PBE gives orthorhombic WTi3Si4 [Pmm2] (-3% [001] uniaxial strain) a volume per atom of 14.8 Å³/atom.
PBE gives monoclinic YTaO4 (yttrium tantalate) [P21] a volume per atom of 12.2 Å³/atom. As measured, YTaO4 (P2/c) has a volume of 12.21 Å³/atom (diffraction).
LDA gives tetragonal CuCl2 (copper(II) chloride) [P4/mmm] a volume per atom of 23.0 Å³/atom. In experiments on CuCl2 (C2/m), the volume is 21.92 Å³/atom (diffraction).
rev-vdW-DF2 predicts that SrSnF4 [P4/nmm] has a volume per atom of 15.9 Å³/atom.
PBEsol gives CaTiO3 [R3m] a volume per atom of 11.5 Å³/atom. Measurements on CaTiO3 (Pnma) find a volume of 11.18 Å³/atom (diffraction).
SevenNet-0+D3(BJ) (machine-learned potential) predicts that triclinic CdZn3O4 [P1] has a volume per atom of 13.2 Å³/atom.
PET-OMAD-S (machine-learned potential) gives rocksalt lead telluride [Fm-3m] a volume per atom of 33.4 Å³/atom. Experiment gives PbTe (Fm-3m) a volume of 33.36 Å³/atom (120 K, diffraction).
PBEsol predicts that monoclinic Ge5SiN8 [Pm] has a volume per atom of 12.0 Å³/atom.
PBEsol predicts that triclinic Na6AsPS4Se4 [P1] (under biaxial strain of +1% in the (001) plane) has a volume per atom of 22.8 Å³/atom.
LDA predicts that trigonal Fe3CoPtNi [P3m1] (under biaxial strain of -2.25% in the (0001) plane) has a volume per atom of 10.9 Å³/atom.
LDA predicts that Ti3InN4 [Pm-3m] has a volume per atom of 10.0 Å³/atom.
MACE-MPA-0 (machine-learned potential) predicts that rhombohedral MnSe (manganese selenide) [R-3m] (under biaxial strain of -1% in the (0001) plane) has a volume per atom of 19.9 Å³/atom. Measurements on unstrained MnSe (P63mc) find a volume of 24.70 Å³/atom (diffraction).